DFT results

Formula & Symmetry & System & Functional & Mean atomic volume [A^3/atom] & lab value \\
\hline
La$_2$CO$_2$ & No. 12 & - & r2SCAN+rVV10 & 16.6 & - \\
ZrGeSb & No. 129 & - & r2SCAN+rVV10 & 21.0 & - \\
PtK$_2$H$_4$ & No. 136 & - & DFT-r2SCAN & 18.0 & - \\
RhZrP & No. 62 & - & DFT-r2SCAN & 15.3 & - \\
Ir$_3$BaB$_2$ & No. 191 & - & DFT-PBE & 14.4 & - \\
Zn$_4$Cu & No. 164 & - & DFT-r2SCAN & 13.4 & - \\
ordered NbSe$_{0.5}$S$_{1.5}$ & No. 6 & - & r2SCAN+rVV10 & 20.5 & - \\
cesium hexafluorohafnate & No. 164 & - & r2SCAN+rVV10 & 18.8 & volume 19.65 Å³/atom (diffraction) \\
ZnIr$_2$Ni & No. 119 & - & DFT-r2SCAN & 13.1 & - \\
PuNpO$_6$ & No. 2 & - & DFT-r2SCAN & 17.7 & - \\
Cs$_8$Sb$_2$O$_9$ & No. 2 & - & DFT-PBE & 28.3 & - \\
lithium chlorate & No. 148 & - & optB86b-vdW & 11.7 & - \\
Ir$_2$ZrMgSb$_2$ & No. 122 & - & DFT-r2SCAN & 20.8 & - \\
CrOF & No. 11 & - & r2SCAN+U+rVV10 & 11.3 & - \\
AlOBr & Pmmn & - & r2SCAN+rVV10 & 16.4 & - \\
AlAcGe & No. 74 & - & DFT-r2SCAN & 26.5 & - \\
ScUSi & No. 129 & - & DFT-r2SCAN & 19.6 & - \\
Ca$_3$H$_2$CO$_4$ & No. 5 & - & DFT-r2SCAN & 10.8 & - \\
PdCsSi & No. 12 & - & r2SCAN+rVV10 & 28.7 & - \\
CsBS$_2$ & No. 15 & - & r2SCAN+rVV10 & 25.4 & - \\
Ir$_8$Zr$_8$Ge$_8$O & No. 8 & treated as non-magnetic & DFT-r2SCAN & 16.5 & - \\
MoTeO6 & R-3 & - & r2SCAN+rVV10 & 11.8 & - \\
rhodium silicide & No. 62 & - & DFT-r2SCAN & 13.7 & RhSi (P21/c): volume 13.04 Å³/atom (diffraction) \\
Mo$_2$CsAs$_2$ & No. 139 & - & r2SCAN+rVV10 & 24.0 & - \\
GeTe$_3$ & No. 12 & - & r2SCAN+rVV10 & 29.0 & - \\
LaPdP & P63/mmc & - & DFT-r2SCAN & 21.1 & - \\
DyRu3B2 & P6/mmm, no. 191 & - & DFT-r2SCAN & 13.0 & volume 13.08 Å³/atom (diffraction) \\
BeCa$_2$H$_6$ & No. 225 & - & DFT-r2SCAN & 8.9 & - \\
CaH2P2O7 & C2/c & - & DFT-r2SCAN & 11.9 & - \\
Sr$_2$SbI & No. 166 & - & r2SCAN+rVV10 & 39.4 & - \\
ThCr2Si2-type Ru$_2$BaAs$_2$ & No. 139 & treated as non-magnetic & DFT-r2SCAN & 21.5 & - \\
AgTmSe$_2$ & No. 19 & - & DFT-r2SCAN & 24.1 & - \\